First-principles data

Task: estimate the HISS+SOC result for Na2H6PtO6 (P-3).
Answer: calculated direct band gap 5.590 eV

Task: estimate the HSE result for a slab cut parallel to the (010) plane of Tl2Se5 (about 12 Å thick).
Answer: calculated direct band gap 1.008 eV

Task: estimate the r²SCAN result for BaCaPb (001) (P4/nmm) (8.4 Å film).
Answer: calculated direct band gap 0.545 eV

Q: What does HSE03 give for the (001) surface of Sc2TiO5 (Cmcm) (20.0 Å film)?
A: The calculated direct band gap is 4.802 eV.

Q: What does HSE give for an ultrathin sheet of ordered W0.5Mo0.5S0.5Se1.5 (P2_1/m) (2 layers)?
A: The calculated direct band gap is 2.008 eV.

Q: What does HSE give for HgPbO3 (11-20) (R-3) (8.7 Å film)?
A: The calculated direct band gap is 1.158 eV.

Task: estimate the GGA-PBEsol result for LiMgInO3 (010) (Imm2) (8.6 Å film).
Answer: calculated direct band gap 2.272 eV

Task: estimate the HSE result for KScSe2 (11-20) (R-3m) (7.9 Å film).
Answer: calculated direct band gap 2.803 eV

Task: estimate the r2SCAN+D3(BJ)+SOC result for ordered Sn0.25Ge0.75 (110) (I-42d) (8.3 Å film, hydrogen-capped).
Answer: calculated direct band gap 1.350 eV

Q: What does HSE give for the (010) surface of Al5P3As2 (Cm) (7.8 Å film)?
A: The calculated direct band gap is 2.174 eV.

Task: estimate the HISS result for a slab cut parallel to the (111) plane of Rb2ZrBr6 (about 12 Å thick (on the ordered crystal's own axes), with Tl for the outermost Rb).
Answer: calculated direct band gap 4.367 eV

Task: estimate the N12-SX result for Ba3IrC3N3 (0001) (P6_3/m) (11.4 Å film).
Answer: calculated direct band gap 0.796 eV

Task: estimate the TM result for ordered Hg0.2Zn0.8Se0.2Te0.8 (R3m).
Answer: calculated direct band gap 0.213 eV

Task: estimate the HSE result for PbCd4Te5 (Imm2).
Answer: calculated direct band gap 2.050 eV

Q: What does N12-SX give for a sheet of Hf4PtS10 (C2/m) (1 layer)?
A: The calculated direct band gap is 2.227 eV.

Task: estimate the LDA result for aluminum oxide (Al2O3) (C2/c).
Answer: calculated direct band gap 4.751 eV
Experiment gives Al2O3 (R-3c) a band gap of 8.8 eV.

Q: What does LDA give for caesium borohydride (CsBH4) (F-43m)?
A: The calculated direct band gap is 5.320 eV.

Q: What does HSE12 give for Ca2PbBr6 (P-31m)?
A: The calculated direct band gap is 4.938 eV.

Task: estimate the r2SCAN+D3(BJ)-ATM+SOC result for Cs2TlSb (Imm2).
Answer: calculated direct band gap 0.498 eV

Task: estimate the HSE result for In3GaAs4 (P3m1).
Answer: calculated direct band gap 0.345 eV
As measured, In3GaAs4 (alloy, F-43m) has a band gap of 0.57 eV (13 K, photoluminescence).

Task: estimate the HSE result for Rb2HOCl (010) (P2_1/m) (8.8 Å film).
Answer: calculated direct band gap 4.670 eV

Q: What does HSE give for Mg3SnSe4 (100) (I-42m) (6.1 Å film)?
A: The calculated direct band gap is 1.782 eV.

Task: estimate the HSE12 result for a sheet of BiSeBr (P63mc) (2 layers).
Answer: calculated direct band gap 2.301 eV
Measurements on BiSeBr (Pnma) find a smallest direct gap of 1.54 eV (film, room-temperature photoluminescence peak).

Task: estimate the HSE12 result for CsIBr2 (R-3m).
Answer: calculated direct band gap 3.684 eV

Task: estimate the HSE12s result for the (010) surface of K2HSBr (P21/m) (14.4 Å film).
Answer: calculated direct band gap 4.108 eV

Q: What does HSEsol+SOC give for ordered Hf0.75Ti0.25S2 (R-3m)?
A: The calculated direct band gap is 1.241 eV.

Task: estimate the GGA-PBEsol result for Hg2Zn3S4Se (I-4m2).
Answer: calculated direct band gap 0.583 eV

Task: estimate the HSE result for HfSnS3Se (110) (Imm2) (5.2 Å film).
Answer: calculated direct band gap 2.032 eV

Task: estimate the r²SCAN result for the (100) surface of Pb2Sn2SeTe3 (C2/m) (14.5 Å film).
Answer: calculated direct band gap 0.993 eV

Q: What does HSE give for KSrBr3 (100) (Cmcm) (8.8 Å film)?
A: The calculated direct band gap is 4.663 eV.

Task: estimate the HSE result for the (10-10) face of thallium(I) nitrite (TlNO2) (P3_121) (11.1 Å film).
Answer: calculated direct band gap 3.255 eV

Task: estimate the HSE result for the (110) surface of half-Heusler ZrIrAs (F-43m) (17.2 Å film).
Answer: calculated direct band gap 0.445 eV